Simulation summary

W3Co [Pm-3n, cubic] was studied in SevenNet-0 (machine-learned potential), where its average volume per atom equals 14.9 Å^3/atom.
Cs2NaCdF6 [Fm-3m, cubic] (biaxially strained by +1.2% in the (001) plane) was studied in DFT (PBEsol), where its average volume per atom equals 17.9 Å^3/atom.
CeFe2Si2 [I4/mmm, tetragonal] was studied in r2SCAN meta-GGA, where its average volume per atom equals 15.1 Å^3/atom.
Within DFT (PBEsol), Cr2In [I4/mmm, tetragonal] is found to have an average volume per atom of 14.1 Å^3/atom.
Within r2SCAN meta-GGA, Ga2Al3Sb5 [C2, monoclinic] is found to have an average volume per atom of 29.3 Å^3/atom.
Within r²SCAN+rVV10, Sn2SiGe3 [P3m1, trigonal] is found to have an average volume per atom of 26.0 Å^3/atom.
Sc3Pd2Zn3Si [P-62m, hexagonal] was studied in HSE06 hybrid DFT, where its average volume per atom equals 17.2 Å^3/atom.
Within MACE-MPA-0+D3(BJ) (machine-learned potential), cubic antiperovskite Sr3SnO is found to have an average volume per atom of 26.5 Å^3/atom.
Experimentally, AuGa (Pnma) has a volume of 17.14 Å³/atom (diffraction). Within LAK, AuGa [P-6m2, hexagonal] is found to have an average volume per atom of 20.5 Å^3/atom.
Within HSE03, PtIr2Cu3 [P-6m2, hexagonal] is found to have an average volume per atom of 13.4 Å^3/atom.
Within r2SCAN meta-GGA, HfZnAl2 [I4/mmm, tetragonal] is found to have an average volume per atom of 17.1 Å^3/atom.
Cd4HgS4Te [Imm2, orthorhombic] (biaxially strained by +2% in the (001) plane) was studied in DFT-LDA, where its average volume per atom equals 26.3 Å^3/atom.
LaCuAl3 [Fmm2, orthorhombic] was studied in r2SCAN meta-GGA, where its average volume per atom equals 19.6 Å^3/atom.
Experimentally, unstrained MoGe2 (Pnma) has a volume of 15.65 Å³/atom (diffraction). β-MoGe2 (ε_[001] = +1.6%, uniaxial) was studied in DFT (PBEsol), where its average volume per atom equals 15.0 Å^3/atom.
SrCu2SiSe2Te2 [C2, monoclinic] was studied in r2SCAN meta-GGA, where its average volume per atom equals 26.1 Å^3/atom.
Within r2SCAN meta-GGA, PbRhCl6 [R-3m, rhombohedral] is found to have an average volume per atom of 31.7 Å^3/atom.
Within optB88-vdW, Hf2ZrRh [P4/mmm, tetragonal] is found to have an average volume per atom of 19.8 Å^3/atom.
Cd3Ir2Ag [P4/mmm, tetragonal] was studied in LAK, where its average volume per atom equals 18.6 Å^3/atom.
RbLiZnSe2 [I-4m2, tetragonal] was studied in DFT (PBEsol), where its average volume per atom equals 23.5 Å^3/atom.
Within HSE06 hybrid DFT, ZnAg3 [Pm-3m, cubic] is found to have an average volume per atom of 16.9 Å^3/atom.
AlB3N4 [P-4m2] (+3.6% biaxial strain in the (001) plane) was studied in DFT-LDA, where its average volume per atom equals 7.1 Å^3/atom.
Within DFT (PBEsol), CsZnSb [P-6m2, hexagonal] is found to have an average volume per atom of 35.2 Å^3/atom.
In the lab, unstrained Pd2B (Pnnm) shows a volume of 12.47 Å³/atom (diffraction). Pd2B [Pnnm, orthorhombic] (biaxially strained by -3.6% in the (100) plane) was studied in r2SCAN meta-GGA, where its average volume per atom equals 12.4 Å^3/atom.
As measured, HgS (F-43m) has a volume of 25.05 Å³/atom (diffraction). Within optPBE-vdW, β-HgS is found to have an average volume per atom of 27.5 Å^3/atom.